Calculated properties

At the B3LYP level, Ba$_{2}$ZnSi$_{2}$O$_{7}$ [C2/c] shows a high-frequency dielectric constant ε$_{∞}$ of 2.84.

According to DFT-HSE06, Ca$_{3}$Al$_{2}$Si$_{3}$O$_{12}$ [Ia$\bar{3}$d] has a high-frequency dielectric constant ε$_{∞}$ of 2.98.

At the DFT-PBE level, wurtzite CdS [P6$_{3}$mc] shows a high-frequency dielectric constant ε$_{∞}$ of 6.09. In experiments on it, the electronic permittivity is 5.27 (298 K).

At the PBE0 level, rock-salt PbSe [Fm-3m] shows a high-frequency dielectric constant ε$_{∞}$ of 15.5. In experiments on it, the electronic permittivity is 22.9 (low temperature).

According to DFT-r2SCAN, 3R-CuAlO$_{2}$ has a high-frequency dielectric constant ε$_{∞}$ of 5.25. As measured, it has an electronic permittivity of 3.6 (single crystal, along c, refractive index from interference fringes).

At the HSE06+D3 level, Sr$_{2}$InNbO$_{6}$ [P2$_{1}$/c] shows a high-frequency dielectric constant ε$_{∞}$ of 4.09.

At the r2SCAN0 level, natisite-type Li$_{2}$TiGeO$_{5}$ shows a high-frequency dielectric constant ε$_{∞}$ of 3.19.

According to BLYP, beta-CdP2 [P43212] has a high-frequency dielectric constant ε$_{∞}$ of 10.1. Measurements on CdP2 (tetragonal) find an electronic permittivity of 7.7 (single crystal, along c, 300 K, infrared reflectivity oscillator fit).

At the HSEsol level, gamma-AgI shows a high-frequency dielectric constant ε$_{∞}$ of 4.54. Measurements on AgI (F-43m) find an electronic permittivity of 4.9 (zincblende).

According to B3LYP, chalcopyrite ZnSiP$_{2}$ [I$\bar{4}$2d] has a high-frequency dielectric constant ε$_{∞}$ of 8.78. In experiments on it, the electronic permittivity is 9.26 (in the basal plane, 300 K, infrared reflectivity).

According to DFT-r2SCAN, zabuyelite (Li$_{2}$CO$_{3}$) [C2/c] has a high-frequency dielectric constant ε$_{∞}$ of 2.33.

According to B3LYP, kotoite (Mg$_{3}$(BO$_{3}$)$_{2}$) has a high-frequency dielectric constant ε$_{∞}$ of 2.68.

According to DFT-r2SCAN, InBr [Cmcm] has a high-frequency dielectric constant ε$_{∞}$ of 6.84. Experimentally, it has an electronic permittivity of 6.5.

At the DFT-r2SCAN level, cubic BaF$_{2}$ shows a high-frequency dielectric constant ε$_{∞}$ of 2.27. Experiment gives BaF2 (Fm-3m) an electronic permittivity of 2.12 (295 K, infrared reflectivity).

At the r2SCAN with independent particles and HSE06's gap level, chalcopyrite CdGeP2 [I-42d] (on the r2SCAN structure) shows a high-frequency dielectric constant ε$_{∞}$ of 10.1. When it is measured, the electronic permittivity is 9.85 (chalcopyrite).

According to r2SCAN0, MgTa2O6 [P42/mnm] has a high-frequency dielectric constant ε$_{∞}$ of 4.16.

At the RPBE level, ordered Ba$_{0.6}$Sr$_{0.4}$TiO$_{3}$ [C2/m] shows a high-frequency dielectric constant ε$_{∞}$ of 6.56.

At the DFT-PBE level, hexagonal perovskite Ba$_{5}$Ta$_{4}$O$_{15}$ shows a high-frequency dielectric constant ε$_{∞}$ of 4.71.

At the r2SCAN with independent particles and G0W0's gap level, antifluorite Mg$_{2}$Sn (on the r2SCAN structure) shows a high-frequency dielectric constant ε$_{∞}$ of 15.1. Experimentally, it has an electronic permittivity of 15.5.

At the HSE06+D3 level, Sr(N3)2 [Fddd] shows a high-frequency dielectric constant ε$_{∞}$ of 2.81.

According to revPBE+D3, BaZnF$_{4}$ [Cmc2$_{1}$] has a high-frequency dielectric constant ε$_{∞}$ of 2.47.

At the DFT-HSE06 level, chalcopyrite CuGaS$_{2}$ [I$\bar{4}$2d] shows a high-frequency dielectric constant ε$_{∞}$ of 6.35. When it is measured, the electronic permittivity is 6.15 (chalcopyrite).

At the revPBE+D3 level, antifluorite Mg$_{2}$Ge [Fm$\bar{3}$m] shows a high-frequency dielectric constant ε$_{∞}$ of 15.0. When it is measured, the electronic permittivity is 13.9.

According to DFT-HSE06, rock-salt LiCl [Fm$\bar{3}$m] (on the r2SCAN structure) (remark: on the structure from r²SCAN) has a high-frequency dielectric constant ε$_{∞}$ of 2.83. When it is measured, the electronic permittivity is 2.78.

At the PBE0 level, MgAl$_{2}$O$_{4}$ spinel [Fd$\bar{3}$m] shows a high-frequency dielectric constant ε$_{∞}$ of 2.86. In the lab, it shows an electronic permittivity of 2.95 (square of refractive index, labelled sodium D line).

At the DFT-PBE level, perovskite KZnF$_{3}$ shows a high-frequency dielectric constant ε$_{∞}$ of 2.37. In experiments on KZnF3 (Pm-3m), the electronic permittivity is 2.34 (cubic perovskite).

According to BLYP, 1:2 ordered perovskite Ba$_{3}$MgNb$_{2}$O$_{9}$ has a high-frequency dielectric constant ε$_{∞}$ of 4.70.

According to revPBE+D3, Ba$_{2}$TiGe$_{2}$O$_{8}$ [Cmm2] has a high-frequency dielectric constant ε$_{∞}$ of 3.46.

At the PBE+D3 level, Na2MoO4 [Fd-3m] shows a high-frequency dielectric constant ε$_{∞}$ of 2.91.

According to DFT-r2SCAN, BaTe$_{4}$O$_{9}$ [C2/c] has a high-frequency dielectric constant ε$_{∞}$ of 4.07.

At the DFT-r2SCAN level, corundum-type Mg4Ta2O9 [P-3c1] shows a high-frequency dielectric constant ε$_{∞}$ of 3.59.

According to DFT-r2SCAN, c-In$_{2}$O$_{3}$ has a high-frequency dielectric constant ε$_{∞}$ of 4.32. Experimentally, it has an electronic permittivity of 4.5.